| Formula | Space group | Case | expt. | Functional | Remark | Result |
|---|---|---|---|---|---|---|
| rhombohedral SrOsF6 | R-3m, No. 166 | in the BaOsF6 lattice | - | SCAN+rVV10 | doubtful: the run may have ended in a false, metastable or unconverged electronic or spin state | largest atomic spin magnetic moment 1.582 μB |
| rhombohedral Cd2Zn5S7 | R3m, No. 160 | - | - | PET-OMat-S (machine-learned potential) | - | E_form -0.74 eV atom⁻¹ |
| tetragonal FeRhPdMn | I-4m2, No. 119 | - | - | PBEsol+SOC | - | electronic DOS in a window of about ±0.2 eV centered on the Fermi energy 0.774 states/eV per atom; largest atomic spin magnetic moment 3.302 μB; largest magnitude of the atomic orbital moment μL 0.079 μB |
| hexagonal CsAs4N3O6 | P6/mmm, No. 191 | shear strain of +3.6% between the [1-100] and [11-20] directions | - | CAM-B3LYP | - | calculated band gap Eg 6.84 eV |
| cubic LiVPtZn | F-43m, No. 216 | in the LiNbPtZn lattice | - | PBEsol | - | polycrystalline longitudinal sound velocity 4.380 km/s; aggregate shear-wave velocity VS 2.455 km/s; θD from elastic constants 335.2 K |
| orthorhombic Gd3In3Si | Imm2, No. 44 | - | - | PBEsol | - | E_form -0.51 eV atom⁻¹ |
| tetragonal Mg5CoNi2O8 | P4/mmm, No. 123 | - | - | PBEsol+DMFT | not the ground state | maximum long-time d-shell magnetic moment in the paramagnetic phase 2.858 μB; largest instantaneous d-shell moment m_inst 2.882 μB |
| hexagonal Cs4RbKBi2 | P-6, No. 174 | - | - | HSE06 | - | D_calc 4.057 g/cm³; mean distance to the closest neighbouring atom 3.873 Å; lattice constant a 11.17 Å; c-axis length 12.20 Å |
| CsInBiH | P3m1 | +1% biaxial strain in the (0001) plane | - | HSE06 | - | cell volume per atom 34.2 A^3/atom |
| cubic Ni2Si3Ge | Pn-3m, No. 224 | - | - | PBEsol | - | E_form -0.37 eV atom⁻¹ |
| triclinic C18H16N2O4 | P-1, No. 2 | -3% equibiaxial strain in (100) | - | HSE06+D3 | - | calculated minimum direct energy gap 3.635 eV; reciprocal of the direction-averaged inverse hole effective mass 3.704 m0 |
| InGa4P3Sb2 | Imm2 | +1.6% uniaxial strain along [001] | - | PBEsol0 | doubtful: the k-points may have missed a band edge, or a crossing of bands | calculated band gap Eg 1.27 eV |
| rhombohedral Ga4Al3P6As | R3m, No. 160 | - | - | PET-OMat-S (machine-learned potential) | - | wavenumber of the lowest-lying optical phonon at the Brillouin zone centre (negative if imaginary) 44.79 cm^-1 |
| monoclinic K2Li2HfSe4 | C2/m, No. 12 | - | - | PBEsol | - | θD from elastic constants 247.3 K |
| triclinic NiPtAl12 | P-1, No. 2 | - | - | PET-OMat-S (machine-learned potential) | - | K0 94 GPa |
| orthorhombic PbH3BrClF | Pnma, No. 62 | - | - | HSE06+D3(BJ) | - | electron effective mass m* 1.46 m0 |
| Fe3Ir2Ni5 | P3m1 | on the lattice of Fe3Co2Ni5 | - | r2SCAN | - | electronic DOS in a window of about ±0.2 eV centered on the Fermi energy 0.936 states/eV per atom; spin polarization around the Fermi energy -31.32 %; largest atomic spin magnetic moment 2.675 μB |
| tetragonal NbRhAl5 | P4/mmm, No. 123 | - | - | rSCAN | - | electronic DOS in a window of about ±0.2 eV centered on the Fermi energy 0.424 states/eV per atom |
| β-tridymite SiO2 | P6_3/mmc, No. 194 | - | - | PBEsol | doubtful | reciprocal of the direction-averaged inverse hole effective mass 1.458 m0 |
| Ti5W3CN3 | Imm2 | at 8 GPa | - | PBEsol | - | cell volume per atom 11.8 A^3/atom |
| rhombohedral CuInSe2 | R-3m, No. 166 | - | CuInSe2 (chalcopyrite, I-42d): band gap = 1.04 eV (300 K) | LDA | - | calculated band gap Eg 0.00 eV |
| Sc3Ti5N8 | R-3m | +2% uniaxial strain along [1-100] | - | r2SCAN | - | lattice constant a 6.202 Å; c-axis length 14.97 Å; D_calc 4.915 g/cm³; mean distance to the closest neighbouring atom 2.145 Å; min. Sc–1NN distance 2.204 Å; maximum first-shell Sc–neighbour separation r_max 2.231 Å |
| orthorhombic Pt5NiGe3 | Amm2, No. 38 | - | - | r2SCAN | - | electronic DOS in a window of about ±0.2 eV centered on the Fermi energy 0.264 states/eV per atom |
| orthorhombic Fe3Cu | Cmcm, No. 63 | - | - | EAM (force field) | - | K0 154 GPa |
| orthorhombic SrPtO3 | Cmcm, No. 63 | - | - | MACE-MPA-0+D3(BJ) (machine-learned potential) | - | wavenumber of the lowest-lying optical phonon at the Brillouin zone centre (negative if imaginary) 86.41 cm^-1 |
| triclinic C10H14O4Pt | P-1, No. 2 | at p = 4 GPa | C10H14O4Pt (P-1) at ambient pressure: volume = 9.54 Å³/atom (200 K, diffraction) | r²SCAN+D3(BJ) | - | cell volume per atom 7.7 A^3/atom |
| cubic Ti3Sn | Pm-3m, No. 221 | -1.2% equibiaxial strain in (110) | - | PBEsol | - | cell volume per atom 17.1 A^3/atom |
| Zr3InN | Pm-3m | -1% uniaxial strain along [001] | - | BEEF-vdW | - | tension-positive uniaxial stress 1.006 GPa |
| monoclinic C4HAs5 | P2_1/c, No. 14 | - | - | PET-OMAD-S+D3(BJ) (machine-learned potential) | - | K0 37 GPa |
| BaCaAl4Se4Te4 | C222 | - | - | evGW0@r²SCAN | - | absorption edge at α = 10 μm⁻¹ 4.384 eV; power reflection coefficient at 589 nm 16.86 %; refractive index at 589 nm 2.393; absorption index k at 589 nm 0.000; refractive index at 193 nm 2.707; absorption index k at 193 nm 2.157 |
| hexagonal Nb3Ir3Ge2Si | P-62m, No. 189 | - | - | mBEEF | doubtful: it includes the strain energy of another functional's geometry | E_form -0.63 eV atom⁻¹ |
| tetragonal Al4GaAs5 | I-4, No. 82 | - | - | PET-OMat-S (machine-learned potential) | - | cell volume per atom 23.6 A^3/atom |